Calculated properties

CaMgTe2Se8 in I-4 / DFT (PBE) / density of states N(E) averaged over approximately EF ± 0.4 eV: 0.472 states/eV per atom
Zr₄GeSb₇ in Pm / LAK / density of states N(E) averaged over approximately EF ± 0.4 eV: 0.260 states/eV per atom
ZrAg₅Sn₂ in Pmm2, (100) in-plane biaxial strain of -2% / DFT (r2SCAN) / mean atomic volume: 19.2 Å^3/atom
ordered SnS₀.₄Se₀.₄Te₀.₂ in Imm2, (010) in-plane biaxial strain of -1.5% / DFT (PBEsol) / lattice parameter a: 4.127 Å / cell length b: 5.977 Å / lattice parameter c: 20.68 Å / ρ_calc: 6.141 g/cm³ / ⟨dNN⟩: 2.882 Å / minimum first-shell coordination distance d_min of Sn: 2.827 Å
MnBi₂Te₄ in R-3m, (0001) in-plane biaxial strain of -1.5% / rev-vdW-DF2 / lattice parameter a: 4.253 Å / lattice parameter c: 41.67 Å / ρ_calc: 7.502 g/cm³ / ⟨dNN⟩: 2.981 Å / minimum first-shell coordination distance d_min of Bi: 3.047 Å / first-shell Bi bond distance (max.): 3.288 Å [experimental value: unstrained MnBi2Te4 (R-3m): a = 4.309, c = 40.679 Å (10 K, neutron powder diffraction)]
Al8P7As in Pmm2 / PBE0@PBE / computed minimum direct band gap: 2.907 eV
Li2VNbO6 in R3 / DFT (r2SCAN) (remark: doubtful: it includes the strain energy of another functional's geometry) / enthalpy of formation: -2.59 eV atom⁻¹
Ga₂AlN₃ in Immm, -0.5% uniaxial deformation along [001] / DFT (r2SCAN) / first-shell N bond distance (max.): 2.114 Å / avg. transverse strain εT: 0.101 %
O3-sodium cobalt oxide in R-3m / PBE+U / computed E_gap: 2.16 eV
Fe₂PBi in P-6m2, at 7.5 GPa / CHGNet 0.3.0 (machine-learned potential) / mean atomic volume: 14.9 Å^3/atom
ordered Mg₀.₅Zn₀.₅O in P-4m2, (100) biaxial strain, ε∥ = +2.4%, ε⊥ = 0 / rigid-ion Morse (force field) / E_strain: 12.33 meV atom⁻¹ / mean in-plane stress (negative in compression): 6.573 GPa
fluorite cadmium difluoride / GW (G0W0@PBE) / computed minimum direct band gap: 5.934 eV [experimental value: smallest direct gap 8.7 eV]